Calculated properties

Q: What does HSEsol give for orthorhombic Ba2 S1 Se3 Sr2 (#47)?
A: The calculated band gap is 2.89 eV.

Task: estimate the DFT (r2SCAN) result for orthorhombic Cd2 Mg2 S3 Se1 (#25) (at a pressure of 1 GPa).
Answer: static dielectric constant 7.5

Q: What does PET-MAD-S 1.6 (machine-learned potential) give for Zr3MoIn2C2 (P3m1)?
A: The volume is 17.4 Å³ per atom.

Q: What does MS2 give for cubic Ag1 Pd1 Ti6 (#200)?
A: The density of states within about 0.2 eV of the Fermi level is 1.220 states/eV per atom.

Task: estimate the DFT (PBEsol) result for NaLiCuPS4 (I-4) (-1.6% biaxial strain in the (001) plane) (remark: without LO-TO splitting).
Answer: highest zone-center phonon 517 cm⁻¹

Q: What does DFT (LDA) give for orthorhombic Ag2 Ba1 Cd1 Zn1 (#22) (remark: doubtful: it includes the strain energy of another functional's geometry)?
A: The formation energy is -0.15 eV per atom.

Q: What does PET-OMAD-S (machine-learned potential) give for trigonal C1 Mo2 (#164) (-1.5% isotropic strain within the (10-10) plane) (remark: without LO-TO splitting)?
A: The highest zone-center phonon is 681 cm⁻¹.

Q: What does MN12-SX give for orthorhombic Ge1 Pb1 Si4 (#44)?
A: The calculated smallest direct gap is 0.496 eV.

Q: What does SOGGA give for V3B2 (P4/mbm)?
A: The volume is 9.6 Å³ per atom.
Measurements on it find a volume of 10.02 Å³/atom (diffraction).

Q: What does PBEsol on HSE06 bands + spin-orbit coupling give for tetragonal Si5 Sn1 (#119) (remark: doubtful)?
A: The electron mobility at 300 K (mean over directions) is 804.1 cm²/(V s), the electron mobility at 300 K (in the basal plane) is 1157 cm²/(V s), the electron mobility at 300 K (along c) is 99.24 cm²/(V s), the electron mobility at 300 K (along the stress) is 99.24 cm²/(V s), the electron mobility at 300 K (across the stress, on average) is 1157 cm²/(V s) and the hole mobility at 300 K (mean over directions) is 4171 cm²/(V s).

Task: estimate the DFT (LDA) result for monoclinic Cs1 K1 O3 Sn2 (#5).
Answer: calculated smallest direct gap 1.374 eV

Task: estimate the DFT (PBEsol) result for monoclinic As1 Nb2 P5 Ta2 V2 (#8).
Answer: volume 14.9 Å³ per atom

Q: What does PET-OMat-S (machine-learned potential) give for tetragonal Cu2 Pd1 Pt5 (#139)?
A: The shear modulus (Hill average) is 60.93 GPa, the Young's modulus (Hill average) is 166.2 GPa, the highest zone-centre vibration of the computed cell is 215.6 cm⁻¹, the energy of mixing from Pt3Cu and Pd3Cu in the P4/mmm structure is -16.16 meV/atom, the Poisson's ratio (Hill average) is 0.363 and the longitudinal speed of sound in a polycrystal is 4.071 km/s.

Q: What does AM05 give for monoclinic Ag2 Co1 Ni3 (#10)?
A: The magnetic moment is 0.55 μB per atom.

Q: What does DFT (PBEsol) give for bcc Mo (-0.8% isotropic strain within the (110) plane)?
A: The density of states within about 0.2 eV of the Fermi level is 0.626 states/eV per atom, the mean Fermi velocity is 8.021 10⁵ m/s, the Drude plasma energy (mean over directions) is 8.917 eV, the resistivity times mean free path, ρλ (mean over directions) is 5.804 10⁻¹⁶ Ω m², the energy relative to the unstrained cell is 3.107 meV/atom and the mean in-plane stress, positive in tension is -4.077 GPa.
Experimentally, Mo (Im-3m) has a product of resistivity and mean free path of 7.7 10⁻¹⁶ Ω m² (film, 295 K, by Fuchs' model, Fuchs-Sondheimer fit of resistivity against thickness). Experimentally, unstrained Mo (Im-3m) has a plasma energy of 7.5 eV.

Task: estimate the N12 result for monoclinic I1 O1 Sc1 (#12) (remark: doubtful: it includes the strain energy of another functional's geometry).
Answer: formation energy -2.48 eV per atom

Q: What does DFT (PBEsol) give for orthorhombic Al3 As2 Ga3 P4 (#25)?
A: The longitudinal speed of sound in a polycrystal is 6.205 km/s, the transverse speed of sound in a polycrystal is 3.540 km/s and the elastic Debye temperature is 424.1 K.

Task: estimate the DFT (PBEsol) result for tetragonal Al2 Ga1 In2 P5 (#119) (shear strain of +2.25% between the [110] and [001] directions) (remark: without LO-TO splitting).
Answer: highest zone-center phonon 434 cm⁻¹

Q: What does PET-OMat-S (machine-learned potential) give for vacancy-ordered double perovskite Cs2HfBr6 (fixed Cs2HfCl6 cell) (remark: without LO-TO splitting)?
A: The highest zone-center phonon is 201 cm⁻¹.

Task: estimate the HLE16 result for Li3GaI4 (I4/mmm).
Answer: electron effective mass 0.36 electron masses

Task: estimate the rev-vdW-DF2 result for tetragonal Al3 Fe2 Mn1 (#123) (at a pressure of 12 GPa).
Answer: magnetic moment 0.50 μB per atom

Task: estimate the hybrid DFT (HSE06) result for tetragonal Fe1 La3 Sb1 (#99) (remark: without LO-TO splitting).
Answer: highest zone-center phonon 215 cm⁻¹

Task: estimate the GFN1-xTB (tight binding) result for monoclinic Ge1 Si3 (#12).
Answer: calculated smallest direct gap 0.678 eV

Task: estimate the PBEsol0 result for half-Heusler LiZnP.
Answer: calculated smallest direct gap 3.123 eV